First-principles data

Sc2InAlO6 (R3)
functional: DFT-HSE06
calculated E$_{g}$^dir: 5.481 eV

rhombohedral lanthanum gallium oxide, in the unit cell of GdGaO$_{3}$
functional: DFT-HSE06
calculated E$_{g}$^dir: 5.675 eV
experiment: unstrained LaGaO3 (orthorhombic perovskite, Pnma): band gap 4.4 eV

rutile HfO2 (P42/mnm)
functional: PBE0@PBE
calculated E$_{g}$^dir: 6.671 eV
experiment: HfO2 (monoclinic, P21/c): smallest direct gap 5.61 eV (powder, 300 K, diffuse reflectance)

magnesium germanium nitride (R-3m), [0001] axis strained uniaxially by +1.6%
functional: HSEsol
calculated E$_{g}$^dir: 3.768 eV
experiment: MgGeN2 (Pna21): band gap 4.28 eV (film, optical transmittance)